{"compound": "orthorhombic C2GeRe4SnY2", "space_group": "Amm2", "method": "WC", "remark": "doubtful: it includes the strain energy of another functional's geometry", "formation energy per atom [eV atom⁻¹]": -0.12}
{"compound": "chalcopyrite MgSiN2", "space_group": "I-42d", "system": "+0.5% uniaxial strain along [001]", "method": "PBEsol", "hole effective mass (harmonic mean over directions) [m0]": 1.434, "energy difference ΔE with respect to the unstrained lattice [meV atom⁻¹]": 0.062, "applied uniaxial stress (σ > 0 for tension) [GPa]": 0.384}
{"compound": "orthorhombic BiCl4Cu", "space_group": "Cmmm", "method": "SevenNet-l3i5 (machine-learned potential)", "remark": "without LO-TO splitting", "ω_max(Γ) [cm-1]": 256}
{"compound": "tetragonal MnO6Sr2Ti", "space_group": "P4/mmm", "method": "PBE", "remark": "not the ground state; doubtful", "density of states N(E) averaged over approximately EF ± 0.2 eV [states/eV per atom]": 0.090, "near-EF spin polarization [%]": 57.54}
{"compound": "trigonal BN2Sb", "space_group": "P-3m1", "method": "rev-vdW-DF2", "mean atomic volume [Å³ per atom]": 14.1}
{"compound": "tetragonal CdKSb", "space_group": "P4/nmm", "system": "+1% biaxial strain in the (001) plane", "method": "WC", "lowest ω_opt(Γ) (< 0 if imaginary) [cm-1]": 36.82}
{"compound": "LaFeCrO4", "space_group": "R3m", "system": "on the lattice of LuFeCrO4", "method": "PBE", "density of states N(E) averaged over approximately EF ± 0.2 eV [states/eV per atom]": 0.539, "near-EF spin polarization [%]": -47.10, "maximum local spin moment [Bohr magnetons]": 3.684}
{"compound": "InScN2", "space_group": "Pna21", "method": "PBE", "total energy with respect to the P3m1 structure [meV atom⁻¹]": -4.25}
{"compound": "monoclinic GeMoSi7W3", "space_group": "Pm", "system": "-3% biaxial strain in the (010) plane, other dimensions held", "method": "r2SCAN", "density of states N(E) averaged over approximately EF ± 0.4 eV [states/eV per atom]": 0.094, "energy difference ΔE with respect to the unstrained lattice [meV atom⁻¹]": 53.26, "mean in-plane stress σ∥ (positive = tensile) [GPa]": -22.27}
{"compound": "tetragonal hafnium dioxide (HfO2)", "space_group": "I41/amd", "method": "SevenNet-l3i5+D3(BJ) (machine-learned potential)", "energy difference ΔE vs. the rutile-type polymorph [meV atom⁻¹]": 381.7}
{"compound": "orthorhombic As2F4GeMo", "space_group": "Amm2", "method": "PBE+D3(BJ)", "formation energy per atom [eV atom⁻¹]": -1.11}
{"compound": "hexagonal CdPb4S5", "space_group": "P-6m2", "method": "PBEsol", "mean atomic volume [Å³ per atom]": 29.9}
{"compound": "orthorhombic O4TeTi", "space_group": "Cmmm", "method": "PBE", "D_calc [g cm⁻³]": 5.288, "mean nearest-neighbour distance [Å]": 2.022, "lattice parameter a [Å]": 6.874, "cell length b [Å]": 6.880, "lattice parameter c [Å]": 3.180, "average Ti-site bond length (6 nearest neighbors) [Å]": 2.008}
{"compound": "hexagonal ordered Hg0.5Zn0.5S", "space_group": "P63mc", "system": "P3m1 order with 50% unlike pairs", "method": "Stillinger-Weber (force field)", "energy relative to the P3m1 ordering with 25% unlike pairs [meV atom⁻¹]": -0.524}
{"compound": "rhombohedral Al5CuNi", "space_group": "R3m", "method": "PBEsol", "lattice parameter a [Å]": 2.774, "lattice parameter c [Å]": 44.77, "D_calc [g cm⁻³]": 4.294, "mean nearest-neighbour distance [Å]": 2.582}
{"compound": "Heusler Co2MnSi", "space_group": "Fm-3m", "method": "PBEsol", "bulk modulus [GPa]": 245}
{"compound": "Sn3Si2C3", "space_group": "Pm", "system": "on the lattice of Ge3Si2C3", "method": "PBEsol", "mean nearest-neighbour distance [Å]": 1.820, "first-shell ⟨d⟩ at the Sn site [Å]": 2.081}
{"compound": "cubic elemental silver (Ag)", "space_group": "Fm-3m", "method": "rSCAN", "remark": "doubtful", "density of states N(E) averaged over approximately EF ± 0.2 eV [states/eV per atom]": 0.258}
{"compound": "RuIr2", "space_group": "P-3m1", "method": "AM05", "density of states N(E) averaged over approximately EF ± 0.2 eV [states/eV per atom]": 0.919, "avg. Fermi velocity vF [10⁵ m/s]": 6.296}
{"compound": "trigonal ordered SnS1.5Se0.5", "space_group": "P3m1", "system": "+2% biaxial strain in the (0001) plane", "method": "PBE+D3(BJ)", "εzz (z normal to the (0001) plane) [%]": -1.756}
{"compound": "monoclinic aluminum trichloride (AlCl3)", "space_group": "C2/m", "system": "-2.4% biaxial strain in the (001) plane", "method": "PBE+D3", "mean atomic volume [Å³ per atom]": 21.7, "measured": "unstrained AlCl3 (C2/m): volume = 22.09 Å³/atom (diffraction)"}
{"compound": "orthorhombic CdHgSeTe", "space_group": "Pmm2", "method": "LDA", "mean atomic volume [Å³ per atom]": 30.5}
{"compound": "trigonal GaIn5N6", "space_group": "P3m1", "system": "+1.5% biaxial strain in the (11-20) plane", "method": "PBE", "energy difference ΔE with respect to the unstrained lattice [meV atom⁻¹]": 4.600, "mean in-plane stress σ∥ (positive = tensile) [GPa]": 3.325}
{"compound": "hexagonal FePt9", "space_group": "P-6m2", "method": "revPBE", "remark": "doubtful: it includes the strain energy of another functional's geometry", "formation energy per atom [eV atom⁻¹]": -0.01}
{"compound": "tetragonal AlEuGa3", "space_group": "I4mm", "system": "+1.6% uniaxial strain along [001]", "method": "PBE", "mean atomic volume [Å³ per atom]": 21.0}
{"compound": "cubic AlLiLu4Se8", "space_group": "F-43m", "method": "PBE", "electron effective mass m* [m0]": 0.26}
{"compound": "tetragonal Ge2O6SiZr", "space_group": "P4/mmm", "method": "SevenNet-0 (machine-learned potential)", "remark": "without LO-TO splitting", "ω_max(Γ) [cm-1]": 961}
{"compound": "TaSi2CGe2", "space_group": "P3m1", "system": "-4.5% biaxial strain in the (0001) plane, other dimensions held", "method": "rSCAN", "density of states N(E) averaged over approximately EF ± 0.4 eV [states/eV per atom]": 0.333}
{"compound": "orthorhombic AgW2", "space_group": "Cmmm", "method": "r2SCAN", "formation energy per atom [eV atom⁻¹]": 0.61}
{"compound": "tetragonal MnNi", "space_group": "P4/mmm", "system": "on the lattice of PtMn", "method": "r2SCAN", "net spin moment [μB per atom]": 0.00}
{"compound": "monoclinic Hf3Si8Ta5", "space_group": "Pm", "method": "PBE", "formation energy per atom [eV atom⁻¹]": -0.54}
{"compound": "cadmium thiogallate (CdGa2S4)", "method": "PBE", "remark": "without LO-TO splitting", "ω_max(Γ) [cm-1]": 341, "measured": "highest zone-centre phonon = 367 cm⁻¹ (infrared reflectivity)"}